{"formula": "ScGaAl2N4", "sg": "Pm", "case": "+3% biaxial strain in the (010) plane", "xc": "GGA-PBEsol", "volume per atom [Å3/atom]": 12.1}
{"formula": "WSe3", "sg": "P4/nmm", "xc": "PET-OMAD-S (machine-learned potential)", "remark": "doubtful: it relaxed to a cell whose proportions differ from the given one's by over 8%", "volume per atom [Å3/atom]": 32.4}
{"formula": "tetragonal Ag₇MnAs₄ (silver manganese arsenide)", "sg": "P4̄2m, tetragonal", "xc": "MACE-MPA-0 (machine-learned potential)", "volume per atom [Å3/atom]": 21.2}
{"formula": "hexagonal La₂O₃", "sg": "P3̄m1, trigonal", "case": "-2% biaxial strain parallel to (0001)", "xc": "PET-MAD-S 1.6 (machine-learned potential)", "volume per atom [Å3/atom]": 16.0, "experimental value": "unstrained La2O3 (Ia-3): volume = 18.62 Å³/atom (diffraction)"}
{"formula": "β-Sn₃N₄", "xc": "PET-OMat-S (machine-learned potential)", "volume per atom [Å3/atom]": 17.1}
{"formula": "hexagonal PdFe₂Co intermetallic", "sg": "P6̄m2, hexagonal", "xc": "GGA-PBE", "volume per atom [Å3/atom]": 12.7}
{"formula": "rhombohedral MoNbSi₂ (molybdenum niobium silicide)", "sg": "R3̄m, rhombohedral", "xc": "GGA-PBEsol", "volume per atom [Å3/atom]": 15.9}
{"formula": "wurtzite InP", "sg": "P63mc", "case": "-3% biaxial strain in the (11-20) plane", "xc": "PET-OMat-S+D3(BJ) (machine-learned potential)", "volume per atom [Å3/atom]": 24.7, "experimental value": "unstrained InP (F-43m): volume = 25.27 Å³/atom (diffraction)"}